According to r²SCAN, Si (remark: without LO-TO splitting) has a top zone-centre optical mode of 516 cm⁻¹. Experiment gives it a highest zone-centre phonon of 520 cm⁻¹ (diamond cubic, single crystal, micro-Raman).
At the PBE level, ordered Sn0.125Ge0.875 (Pmm2) shows a longest Sn–X distance (X = first-shell neighbor) of 2.795 Å.
At the BLYP level, Al2GaInN4 (P3m1) shows an electron effective mass m* of 0.22 m0.
At the r²SCAN level, fluorite-type NbH2 (Fm-3m) shows a mean density of states in a window of roughly ±0.2 eV centred on EF of 0.318 states/eV per atom and an average band velocity magnitude at EF of 5.661 10⁵ m/s.
At the PBEsol+D3(BJ) level, CsCl-type LiAg shows a mean atomic volume of 13.9 Å^3/atom. Experimentally, it has a volume of 15.90 Å³/atom (diffraction).
According to r2SCAN+D3(BJ), ReZrS2Te2 (P-6m2) (under 2 GPa) has a volume strain εV of -4.783 %.
According to rev-vdW-DF2, L12 ZnPt3 has a theoretical band gap of 0.00 eV.
According to HSE06@PBE, SnHfO4 (P-3m1) (+2% (0001) biaxial strain, out-of-plane dimension fixed) has a theoretical band gap of 3.23 eV.
According to vdW-DF2, Pb2ScPS6 (Fm-3m) (under 4 GPa) has a theoretical band gap of 0.00 eV.
According to LDA, MgPbSSe (P3m1) has an electron effective mass m* of 0.41 m0.
At the EAM (force field) level, Co3TaTi2 (Cm) shows a mean atomic volume of 14.1 Å^3/atom.
According to PBE, B2 RuSc (Pm-3m) has a mean atomic volume of 16.5 Å^3/atom. Experiment gives RuSc (Pm-3m) a volume of 16.43 Å³/atom (diffraction).
According to PBE+D3(BJ), ordered Cd0.5Hg0.5S (R3m) (uniaxial strain ε = +1% along [11-20]) (remark: doubtful: the gap is so narrow that the bands may be crossed or inverted) has a theoretical Eg (direct) of 0.105 eV.
According to PBEsol, ordered Ge1.5Si1.5N4 (P-6) (biaxially strained by -1% in the (0001) plane) has an electron effective mass m* of 0.38 m0.
According to PBE, rutile MgF2 (P42/mnm) (+1.6% (001) biaxial strain, out-of-plane dimension fixed) has a nearest-neighbor distance averaged over all atoms of 2.029 Å, a min. Mg–1NN distance of 2.029 Å and a longest Mg–X distance (X = first-shell neighbor) of 2.047 Å.
According to LDA, GeScInTe4 (R3m) has a ΔHf of -0.54 eV/atom.
According to PBE+D3(BJ), melonite (NiTe2) has a ΔHf of -0.27 eV/atom. Experimentally, NiTe2 (P-3m1) has a formation enthalpy of -21 kcal/mol (298 K).
According to r²SCAN, ordered Ge0.5Si0.5O2 (I41md) has a theoretical Eg (direct) of 3.811 eV.
According to HSE06+SOC, α-GeTe (R3m) has a theoretical band gap of 0.67 eV. When it is measured, the optical gap is 0.8 eV (crystalline, approximate absorption edge, probably Burstein-shifted above the true gap).
According to GW (G0W0@PBE), AgPO3 (R3m) has a theoretical Eg (direct) of 3.936 eV.
According to HSE06@PBE, tetragonal GeO2 (biaxially strained by -2% in the (001) plane) has a theoretical Eg (direct) of 3.566 eV. Measurements on unstrained GeO2 (rutile, P42/mnm) find a band gap of 4.68 eV.
According to HSE06, TiCr2S4 (C2/m) (uniaxial strain ε = -2% along [001]) has a theoretical band gap of 0.00 eV.
According to MACE-MPA-0 (machine-learned potential), NbCrN2 (P-6m2) (remark: not the ground state) has a min. optical phonon freq. at Γ (imag. as negative) of 62.64 cm⁻¹.
At the MS2 level, Hg3Se2Te (P-3m1) (at the lattice parameters of Pb3Se2Te) shows a mean density of states in a window of roughly ±0.2 eV centred on EF of 0.626 states/eV per atom.